{"formula": "franklinite (ZnFe2O4)", "case": "in the ferromagnetic phase", "observed": "ZnFe2O4 (Fd-3m): ordered moment = 3 μB (single crystal, for Fe, 6 K, single-crystal neutron diffraction)", "xc": "r²SCAN", "remark": "doubtful", "largest local magnetic moment (spin contribution) [μ_B]": 4.137}
{"formula": "ThCr2Si2-type LaPd2As2", "case": "+1.5% (001) biaxial strain", "xc": "r²SCAN", "DOS near E_F (about ±0.2 eV) [states/eV per atom]": 0.307, "strain energy per atom [meV/atom]": 3.287, "mean biaxial stress (tension positive) [GPa]": 1.713}
{"formula": "ZB GaAs", "case": "uniaxial strain ∥ [111]: -1%", "xc": "MACE-MPA-0 (machine-learned potential)", "lowest q = 0 optical phonon frequency ν_opt (minus sign if imaginary) [cm⁻¹]": 248.8}
{"formula": "L12 Pd3Sn", "case": "uniaxial strain ∥ [111]: -0.5%", "xc": "PBEsol", "lowest q = 0 optical phonon frequency ν_opt (minus sign if imaginary) [cm⁻¹]": 112.9}
{"formula": "NbAs2", "sg": "#12", "case": "starting from the C2 structure", "xc": "r²SCAN", "remark": "doubtful: it includes the strain energy of another functional's geometry", "energy per atom referenced to the C2/m structure [meV/atom]": 0.07}
{"formula": "ZrSi2GeO8", "sg": "#2", "xc": "LDA", "electron effective mass [m_e]": 0.57}
{"formula": "LiInOTe", "sg": "#25", "case": "-0.8% (001) biaxial strain", "xc": "PBEsol+D3", "DOS near E_F (about ±0.2 eV) [states/eV per atom]": 0.229, "⟨v_F⟩ [10⁵ m/s]": 4.870}
{"formula": "Ca2OCl2", "sg": "Cmmm", "xc": "LDA", "remark": "without LO-TO splitting", "highest phonon wavenumber at q = 0 (without LO–TO splitting) [cm⁻¹]": 491}
{"formula": "GeTaVS6", "case": "sheet", "xc": "LDA", "electron affinity (EA) [eV]": 5.57}
{"formula": "HfWS2Se2", "case": "two-dimensional structure, cell parameters taken from HfZrS2Se2", "xc": "PBE", "DOS near E_F (about ±0.2 eV) [states/eV per atom]": 0.760}
{"formula": "TiNbCu3", "sg": "#107", "xc": "LDA", "DOS near E_F (about ±0.2 eV) [states/eV per atom]": 0.679, "largest local magnetic moment (spin contribution) [μ_B]": 0.001}
{"formula": "CsCeO2", "sg": "#123", "case": "uniaxial strain ∥ [001]: -1%", "xc": "PBE", "average volume per atom [Å³/atom]": 23.6}
{"formula": "MgHgZnTe3", "sg": "#156", "xc": "LDA (VWN)", "DOS near E_F (about ±0.2 eV) [states/eV per atom]": 0.500}
{"formula": "Ga3As2Sb", "sg": "#156", "case": "+2% (0001) biaxial strain", "xc": "PBEsol", "calculated band gap [eV]": 0.00}
{"formula": "Zr2S3Se", "case": "sheet", "xc": "r²SCAN", "calculated band gap [eV]": 1.27}
{"formula": "MgGeFe4O8", "sg": "#216", "case": "spin polarization neglected", "xc": "r²SCAN", "DOS near E_F (about ±0.4 eV) [states/eV per atom]": 1.104}
{"formula": "InGaS2", "case": "sheet", "xc": "HSE06@PBE", "remark": "doubtful", "VBM depth below vacuum [eV]": 6.72}
{"formula": "In2Sn2O7", "sg": "Fd-3m", "xc": "PBE", "remark": "doubtful: the gap is so narrow that the bands may be inverted", "electron effective mass [m_e]": 0.13}
{"formula": "quartz-type GeO2", "observed": "highest zone-centre phonon = 960 cm⁻¹ (Raman)", "xc": "PET-OMAD-S+D3(BJ) (machine-learned potential)", "remark": "without LO-TO splitting", "highest phonon wavenumber at q = 0 (without LO–TO splitting) [cm⁻¹]": 895}
{"formula": "Fe3Co7", "sg": "Amm2", "case": "+1% biaxial strain in the (001) plane", "xc": "PBEsol", "net magnetic moment μ [μB per atom]": 1.79}
{"formula": "Ba3TaHf2O9", "sg": "#123", "xc": "SevenNet-l3i5 (machine-learned potential)", "elastic stiffness coefficient c44 [GPa]": 74.88}
{"formula": "Hg3ZnSe4", "sg": "#156", "xc": "PET-OMAD-S (machine-learned potential)", "remark": "without LO-TO splitting", "highest phonon wavenumber at q = 0 (without LO–TO splitting) [cm⁻¹]": 212}
{"formula": "Li4NaF5", "sg": "#139", "case": "cell parameters taken from Li4AgF5", "xc": "optB88-vdW", "calculated minimum direct band gap [eV]": 7.084}
{"formula": "Ga2BC2", "sg": "#139", "xc": "PBE", "average volume per atom [Å³/atom]": 11.3}